DFT results

L12 PdCu3 (Pm-3m)
functional: MEAM (force field)
mean atomic volume: 12.0 Å3/atom
experiment: volume 12.56 Å³/atom (diffraction)

InGaN2 (P3m1)
functional: DFT (PBEsol)
Hill-averaged shear modulus G_H: 71.23 GPa
isotropic Young's modulus in the Voigt–Reuss–Hill (VRH) scheme: 185.2 GPa
second-order elastic constant C11: 249.4 GPa
second-order elastic constant C12: 106.6 GPa
second-order elastic constant C13: 93.25 GPa